First-principles data

Rb₃YCl₆ (space group R3̄) by r2SCAN → atomic volume 35.5 Å^3/atom
TaZn₅ (space group P6̄2m) by PET-MAD-S 1.6 (machine-learned potential) (remark: without LO-TO splitting) → top zone-centre optical mode 253 cm^-1
CsTlBa₂Br₆ (space group R3) by PBEsol → formation energy -1.95 eV atom⁻¹
B2 ScZn by PBEsol+SOC → near-Fermi-level density of states (DOS, window half-width ≈ 0.4 eV) 0.864 states/eV per atom
cadmium telluride (CdTe), +0.5% uniaxial deformation along [111] by PBEsol → atomic volume 34.4 Å^3/atom [experiment: unstrained CdTe (F-43m): volume 34.01 Å³/atom (diffraction)]
dihafnium sulfide (Hf₂S) (space group P6₃/mmc) by PET-OMAD-S (machine-learned potential) → lowest zone-center optical phonon frequency (negative if imaginary) 69.95 cm^-1
TaWSe₃Te (space group P3m1) by HISS → calculated band-gap energy 0.00 eV
AgInCl4 (space group I-4), at 1.5 GPa by HSE06 → calculated min. direct gap 3.964 eV
Cd₄Se₃Te (space group Cm) by PBEsol → unit cell dimension a 16.16 angstrom, b 4.378 angstrom, c 7.563 angstrom, D_calc 5.715 g/cc, average nearest-neighbor distance 2.657 angstrom, conventional unit cell angle β 117.9 °
CoCuSn₂ (space group P3̄m1) by r2SCAN+rVV10 → near-Fermi-level density of states (DOS, window half-width ≈ 0.4 eV) 0.597 states/eV per atom
ZrIr2SSe5 (space group Cm) by r2SCAN+rVV10 → average of the 6 shortest interatomic distances from the Ir site 2.472 angstrom
Zr₂Nb₂Zn (space group I4/mmm) by HSE06 → calculated band-gap energy 0.00 eV
MgCu₂GeTe₄ (space group I4̄2m) by PET-OMat-S (machine-learned potential) → second-order elastic constant C44 25.32 GPa, νH 0.322, longitudinal wave velocity of the polycrystalline aggregate 3.668 km s⁻¹, shear sound speed (polycrystalline) 1.880 km s⁻¹, Debye temperature ΘD from the average sound velocity 203.7 K
MgO (space group Fm-3m) by GLLB-SC → calculated min. direct gap 8.320 eV [experiment: band gap 7.8 eV (magnesia)]
TaVAl (space group Imma) by r2SCAN → electron-phonon resistivity at 300 K 39.5 μΩ-cm
PdAg (space group Pm-3m) by LDA (remark: doubtful: the average over energy may be far from the value at the Fermi level itself, and can even change the other way) → near-Fermi-level density of states (DOS, window half-width ≈ 0.2 eV) 0.722 states/eV per atom
ZnInGaTe4 (space group I-4) by r2SCAN+D4 (remark: doubtful) → mean electronic dielectric constant ε∞ 8.956, isotropically averaged refractive index n(λ → ∞) 2.993
MgCd₃Hg₂S₆ (space group P3m1), +0.8% uniaxial deformation along [112̄0] by HSE06 → calculated min. direct gap 1.337 eV, strain energy 0.263 meV per atom, uniaxial stress σ (positive in tension) 0.419 GPa
RbKAuAs (space group Ama2) by PBEsol → calculated min. direct gap 0.956 eV
LiTi2C (space group Cm) by PBEsol → unit cell dimension a 5.245 angstrom, b 3.030 angstrom, c 7.706 angstrom, D_calc 3.195 g/cc, average nearest-neighbor distance 2.319 angstrom, average distance from Li to its 12 nearest neighbors 3.090 angstrom
Be₃CdS₂Se₂ (space group R3m), constrained to the Be₃ZnS₂Se₂ lattice by DD-r2SCANH → calculated min. direct gap 3.142 eV
Mg₈Cu₂AlZn (space group P422) by PET-OMat-S (machine-learned potential) → formation energy -0.08 eV atom⁻¹
Sr₂AgP (space group R3̄m) by MACE-MPA-0 (machine-learned potential) (remark: without LO-TO splitting) → top zone-centre optical mode 198 cm^-1
PtNiGeSi (space group Pmm2), under 5 GPa by PBEsol → lowest zone-center optical phonon frequency (negative if imaginary) 135.0 cm^-1
In₂SnTe (space group I4̄2d) by LDA → atomic volume 34.3 Å^3/atom
AgCuZnSiSe₄ (space group I4̄), biaxially strained by -1% in the (100) plane by PET-MAD-S 1.6 (machine-learned potential) → strain energy 0.992 meV per atom, average in-plane stress (tensile positive) -0.683 GPa
BaVZnF₆ (space group P312) by PBEsol → magnetic moment per atom 0.33 μB/atom
BaCa₄Cd (space group P4/mmm), biaxially strained by -1.5% in the (001) plane by HSE06 → calculated band-gap energy 0.00 eV
Fe₅Sn (space group Cmmm) by PET-OMat-S (machine-learned potential) → bulk elastic modulus 113 GPa
Cs3AuSeS (space group R3c) by r2SCAN+D3(BJ) → calculated min. direct gap 2.467 eV
La₂ScInO₆ (space group R3̄) by LDA → hole conductivity effective mass (directional harmonic mean) 1.211 mₑ
Cu2CdSnTe4 (space group I-42m), +1.6% uniaxial strain along [001], other dimensions held by revPBE0 → calculated band-gap energy 1.33 eV